In experiments on MoMgO4 (C2/m), the volume is 13.23 Å³/atom (293 K, diffraction). With revPBE+D3, we obtain for beta-MoMgO$_{4}$ (space group C2/m, no. 12) (remark: D3 may have made this false) a volume of 14 Å³ per atom.